| Crystal | Space group | System | Functional | Remark | Result | measured |
|---|---|---|---|---|---|---|
| Cd<sub>6</sub>S<sub>2</sub>SeTe<sub>3</sub> | Cm | - | PET-MAD-S 1.6 (machine-learned potential) | - | formation energy -0.67 eV per atom | - |
| Co<sub>3</sub>O<sub>4</sub> | Fd-3m | +1.8% shear strain between [001] and [110] | DFT (PBE) | - | largest spin moment on one atom 2.168 μB; energy relative to the unstrained cell 0.865 meV/atom; shear stress 1.620 GPa | unstrained Co3O4 (normal spinel, Fd-3m): ordered moment 3.02 μB (for Co) |
| TiPd<sub>2</sub>Zn | P4/mmm | +3% biaxial strain in the (001) plane, other dimensions held | DFT (PBEsol) | - | density of states within about 0.2 eV of the Fermi level 0.878 states/eV per atom; mean Fermi velocity 2.911 10⁵ m/s; energy relative to the unstrained cell 25.93 meV/atom; mean in-plane stress, positive in tension 9.723 GPa | - |
| Mo<sub>3</sub>Se<sub>2</sub>S<sub>4</sub> | - | two-dimensional structure | GFN1-xTB (tight binding) | - | mean in-plane Young's modulus of the sheet 77.81 N/m | - |
| Ga<sub>3</sub>As<sub>2</sub>Sb | Pm | - | DFT (PBE) | doubtful | shear modulus (Hill average) 34.39 GPa; Young's modulus (Hill average) 85.09 GPa; Poisson's ratio (Hill average) 0.237; Vickers hardness (empirical estimate) 5.193 GPa; longitudinal speed of sound in a polycrystal 4.395 km/s; transverse speed of sound in a polycrystal 2.580 km/s | - |
| InGa<sub>2</sub>AlP<sub>4</sub> | P-4m2 | +1.5% uniaxial strain along [001] | GFN1-xTB (tight binding) | - | volume 23.0 Å³ per atom | - |
| SnGe | P3m1 | on the lattice of InSn | rSCAN | - | computed band gap 0.00 eV | - |
| Zn2ZrTiO6 | C2/m | - | RPBE+U | - | volume 13.2 Å³ per atom | - |
| In<sub>6</sub>AlP<sub>5</sub>As<sub>2</sub> | R3m | -1.5% biaxial strain in the (0001) plane | GFN1-xTB (tight binding) | - | energy relative to the unstrained cell 4.086 meV/atom; mean in-plane stress, positive in tension -1.697 GPa | - |
| SnWSe<sub>4</sub> | P2/m | - | MACE-MPA-0 (machine-learned potential) | doubtful: it includes the strain energy of another functional's geometry | formation energy -0.24 eV per atom | - |
| InGaNAs | P3m1 | - | DFT (PBE) | - | lattice constant a 3.807 Å; lattice constant c 6.270 Å; density 5.769 g/cm³; mean distance to the nearest neighbour 2.159 Å | - |
| wurtzite AlSb | - | +1% biaxial strain in the (11-20) plane | r2SCAN+D4 | - | computed band gap 1.31 eV | unstrained AlSb (phase not stated): band gap 1.6 eV (indirect, conduction minimum at X) |